When face-centered cubic Au is calculated with DFT-PBEsol, the bulk elastic modulus is 173 GPa. Experimentally, it has a bulk modulus of 171 GPa (fcc, 298 K, from elastic constants).
We ran Stillinger-Weber (force field) on zincblende ZnS and found that its bulk elastic modulus is 79 GPa. When it is measured, the bulk modulus is 76.9 GPa (zincblende, experimental value quoted from literature).
We ran DFT-PBEsol on SrTe2 (I4/mcm) and found that its bulk elastic modulus is 37 GPa.
When rhombohedral GaAs (No. 166) is calculated with DFT-PBEsol, the bulk elastic modulus is 64 GPa. Experimentally, GaAs (F-43m) has a bulk modulus of 74.8 GPa (single crystal, 300 K, from single-crystal elastic constants).
We ran PET-OMat-S (machine-learned potential) on orthorhombic GaSb (No. 71) and found that its bulk elastic modulus is 48 GPa. Experiment gives GaSb (4-coordinated, F-43m) a bulk modulus of 56.1 GPa.
We ran SevenNet-l3i5 (machine-learned potential) on tetragonal NbTaLi2O6 (No. 83) and found that its bulk elastic modulus is 143 GPa.
When spherocobaltite (CoCO3) is calculated with CHGNet 0.3.0 (machine-learned potential), the bulk elastic modulus is 52 GPa. Experiment gives CoCO3 (R-3c) a bulk modulus of 125 GPa.
We ran PET-OMAD-S+D3(BJ) (machine-learned potential) on CsRbSnI6 (F-43m) and found that its bulk elastic modulus is 17 GPa.
When hexagonal YC2 (No. 191) is calculated with DFT-PBEsol, the bulk elastic modulus is 215 GPa.
We ran MACE-MPA-0 (machine-learned potential) on cubic CoMnIrSi (No. 216) and found that its bulk elastic modulus is 227 GPa.
When wurtzite AlSb (No. 186) (lattice parameters set to GaSb values) is calculated with PET-MAD-S 1.6+D3(BJ) (machine-learned potential), the bulk elastic modulus is 58 GPa. In experiments on unstrained AlSb (F-43m), the bulk modulus is 56 GPa.
We ran PET-OMat-S (machine-learned potential) on orthorhombic Al2NiCo (No. 65) and found that its bulk elastic modulus is 163 GPa.